formula  space group  system  lab value  theory  remark  result
In<sub>3</sub>Pd<sub>2</sub>  P-3m1  +2% [11-20] uniaxial strain  -  PBEsol  doubtful: the k-mesh, or the interpolation on it, may be too coarse; without LO-TO splitting  ω<sub>max</sub>(Γ) 183 cm⁻¹
Sc2RuIn  P4/mmm  at 6 GPa  Sc2RuIn (P4/mmm) at ambient pressure: volume = 19.23 Å³/atom (293 K, diffraction)  LDA+SOC  -  V/N 17.4 Å^3/atom